Computed values

LDA predicts that a two-dimensional crystal of rhombohedral germanium selenide (2-layer) has a calculated direct band gap of 1.448 eV. Experimentally, GeSe (Pnma) has a smallest direct gap of 1.52 eV (nanostructure, 4 layers, diffuse reflectance).
PBE gives a (001) slab of monoclinic NaSb (P2$_1$/c, No. 14) (11.2 Å thick film) a calculated direct band gap of 0.913 eV. When bulk NaSb (P21/c) is measured, the band gap is 0.82 eV.
vdW-DF-cx gives chalcopyrite ZnSnP2 (I-42d) a calculated direct band gap of 0.751 eV. In the lab, it shows a band gap of 1.68 eV.
LDA gives a (100) slab of tetragonal KLaTi$_2$O$_6$ (I$\bar{4}$2m, No. 121) (8.2 Å thick film) a calculated direct band gap of 2.338 eV.
rev-vdW-DF2 gives a two-dimensional crystal of rhombohedral CdCl$_2$ (cadmium chloride) (R$\bar{3}$m, No. 166) (1 ML) a calculated direct band gap of 3.794 eV. Experiment gives bulk CdCl2 (R-3m) a band gap of 6.4 eV (single crystal, near-normal-incidence reflectance).
HSE06@PBE predicts that a (0001) slab of quartz (silica) (P3$_2$21, No. 154) (9.2 Å thick film) has a calculated direct band gap of 5.555 eV. As measured, bulk SiO2 (P42/mnm) has an optical gap of 8.75 eV (single crystal, 290 K, optical absorption threshold).
r2SCAN+D3(BJ)-ATM predicts that a (110) slab of tetragonal ordered Mg$_{0.6}$Zn$_{0.4}$O (I4/mmm, No. 139) (8.5 Å thick film) has a calculated direct band gap of 3.207 eV.
HSE06 gives a (11$\bar{2}$0) slab of trigonal ordered Cd$_{0.5}$Hg$_{0.5}$S$_{0.5}$Te$_{0.5}$ (P3m1, No. 156) (8.7 Å thick film) a calculated direct band gap of 1.995 eV.
PBE predicts that a (0001) slab of ilmenite-type zinc metatitanate (18.8 Å thick film) has a calculated direct band gap of 3.114 eV. In experiments on bulk ZnTiO3 (R-3), the band gap is 3.1 eV.
HSE06 predicts that a (11$\bar{2}$0) slab of trigonal Hg$_3$SeTe$_2$ (P3m1, No. 156) (6.8 Å thick film) has a calculated direct band gap of 1.380 eV.
HSE06@PBE predicts that the (101) surface of KInTe2 (I4/mcm) (5.7 Å film) has a calculated direct band gap of 2.640 eV.
PBE gives α-Ga2O3 (R-3c) a calculated direct band gap of 2.907 eV. Experiment gives it a smallest direct gap of 5.32 eV (corundum).